crystal	space group	system	theory	remark	result	experiment
ReFeAs	P-62m	Sn substituting for As (3-fold site), 1 in 9	DFT-PBE	-	lattice constant a 5.963 Å; lattice constant c 3.936 Å; mean distance from the doped site to its 3 nearest neighbours 2.417 Å; change in volume per atom 2.103 %	-
Ta5Nb2C7	No. 12	-	DFT-PBEsol	-	lattice constant a 9.946 Å; lattice constant b 4.435 Å; lattice constant c 7.038 Å; β of the conventional cell 98.11 °	-
Mg6AlB3S12	No. 6	-	PET-MAD-S 1.6 (machine-learned potential)	-	bulk modulus 58 GPa	-
Rb2SnO2	No. 19	-	DFT-PBE	-	lattice constant a 5.896 Å; lattice constant b 7.647 Å; lattice constant c 11.48 Å; density 4.128 g/cm³; mean distance to the nearest neighbour 2.379 Å; shortest distance between two atoms 2.029 Å	a = 5.761, b = 7.493, c = 11.167 Å (diffraction, on the paper's own axes)
chromium oxide bromide	No. 59	two-dimensional crystal, 2 layers	rev-vdW-DF2	-	ionization energy 5.38 eV	-
radium	-	film, in (110) orientation,, about 11 Å thick, with Hf for the outermost Ra	rev-vdW-DF2	-	density of states within about 0.2 eV of the Fermi level 2.143 states/eV per atom	-
boron monophosphide	-	film, in (110) orientation,, about 10 Å thick	LAK	-	electron affinity 4.95 eV	-
TiTa2Si6	C222	(001) surface, 19.8 Å film	DFT-PBE	-	mean distance to the nearest neighbour 2.577 Å; distance between the film's outermost nuclei 17.69 Å; shortest distance between two atoms 2.552 Å	-
HgZn3S4	No. 8	(010) face, 3.9 Å film	PBEsol+D3(BJ)	-	ionization energy 6.19 eV	-
PbSn3O8	No. 65	(100) face, 10.2 Å film	DFT-PBEsol	-	electron affinity 6.76 eV	-
NiSn	No. 62	(010) face, 9.5 Å film	DFT (LDA)	-	calculated band gap 0.00 eV	-
TaNbW2S8	-	neutral W vacancy in a sheet, 36-atom cell	DFT-PBE	-	work function 5.94 eV	-
InGaPAs	Cm	-	HSEsol	-	calculated widest gap near the Fermi level 0.906 eV; calculated gap between filled and empty levels 0.906 eV	-
spinel CdIn2O4	Fd-3m	-	DFT (LDA)	-	energy of formation -1.86 eV/atom	-
Na2HCl	-	film, in (11-20) orientation,, about 7 Å thick ({110} on the underlying cubic axes), with F for the outermost Cl	DFT (LDA)	-	ionization energy 4.16 eV	-
Zn3In2Te6	No. 156	substitutional Cd impurity at the In site (4-fold site), 1 in 6	DFT-r2SCAN	doubtful: the moment doesn't fit the electron count, so bands are partly filled on this k-mesh	net spin moment of the cell 0.556 μB; largest spin moment on one atom 0.055 μB	-
rock-salt lead sulphide	-	(110) face, 10.6 Å film	rSCAN	doubtful: it includes the strain energy of another functional's geometry	surface energy 0.56 J/m2	-
Mg2VBr6	No. 162	substitutional Zn impurity at the Mg site, 1 in 6	DFT-r2SCAN	doubtful: it includes the strain energy of another functional's geometry	substitution energy 2.28 eV	-
AlB2-type YB2	P6/mmm	N substituting for B, under -1% of biaxial strain in the (0001) plane, 1 in 16	MACE-MPA-0 (machine-learned potential)	-	substitution energy 0.71 eV	-
rutile hafnium dioxide	-	(001) face, 6.4 Å film	DFT-PBEsol	-	ionization energy 6.46 eV	-
Nb6As5P	No. 5	substitutional S impurity at the As site (site 1 of 3), 1 in 15	rev-vdW-DF2	-	calculated gap between filled and empty levels 0.000 eV	-
HfNbC2	No. 59	neutral Hf vacancy, 32-atom cell	DFT (LDA)	-	density of states within about 0.4 eV of the Fermi level 0.276 states/eV per atom	-
HfTiIr2Si4	Pm	neutral Si vacancy (site 3 of 4), 32-atom cell, from the pure elements	DFT-r2SCAN	-	defect formation energy -0.77 eV	-
wurtzite MgSe	P63mc	-	PET-MAD-S 1.6 (machine-learned potential)	-	volume 26.4 Å³/atom	-